Formula & Space group & System & Functional & Remark & Result & observed \\
\hline
gallium aluminum nitride (Ga2Al3N5) & C2/m & (100) surface, 9.8 Å film & LDA & doubtful: it includes the strain energy of another functional's geometry & surface energy 2.02 J/m² & - \\
MgIn2Po4 & I-4 & Na on the Mg site, 1 in 5 & PET-MAD-S 1.6 (machine-learned potential) & - & substitution energy 0.56 eV & - \\
rhombohedral beta-CuCNS & - & Ge on the Cu site, 1 in 16 & HSE06 & - & calculated widest gap near the Fermi level 1.986 eV; calculated gap between filled and empty levels 0.000 eV; net spin moment of the cell 1 μB; largest spin moment on one atom 0.131 μB & undoped CuCNS (beta, hexagonal (rhombohedral), R3m): band gap = 3.6 eV (powder, UV-visible absorption) \\
PtPdTe3Se & - & neutral Se vacancy in a sheet, 24-atom cell, from the pure elements & r2SCAN+rVV10 & doubtful & formation energy 0.71 eV & - \\
CdHg2S3 & Imm2 & (010) surface, 12.4 Å film & PBEsol & - & ionization energy 5.76 eV & - \\
LaIrAl6 & P4/mmm & Ge substituting for Al (9-fold site), 1 in 24 & r2SCAN & - & substitution energy 0.51 eV & - \\
TiWMo2Si8 & P4/mmm & neutral W vacancy, 48-atom cell, from the pure elements & TM & doubtful: it includes the strain energy of another functional's geometry & formation energy 4.36 eV & - \\
indium gallium aluminum nitride (InGa3AlN5) & Imm2 & neutral Al vacancy, 50-atom cell & r2SCAN+rVV10 & - & net spin moment of the cell 3 μB; largest spin moment on one atom 0.598 μB & - \\
intermetallic SrRh2Zn2(100) slab & I4/mmm & 4.3 Å film & PBEsol+DMFT & - & largest lasting moment of a d shell in the paramagnet 0.088 μB; largest instantaneous moment of a d shell 1.023 μB; mass enhancement of the quasiparticles 1.175 & - \\
niobium molybdenum nitride (NbMoN) & P3m1 & - & MACE-MPA-0 (machine-learned potential) & - & elastic constant C44 14.78 GPa; Poisson's ratio (Hill average) 0.441; longitudinal speed of sound in a polycrystal 5.806 km/s; transverse speed of sound in a polycrystal 1.891 km/s; elastic Debye temperature 274.8 K & - \\
hafnium nitride (HfN) & - & (11-20) film, about 8 Å thick, with Ti for the outermost Hf & r2SCAN & - & calculated band gap 0.00 eV & - \\
intermetallic Ag3Al(100) slab & C2/m & 6.0 Å film & r2SCAN+SOC & - & work function 4.33 eV & - \\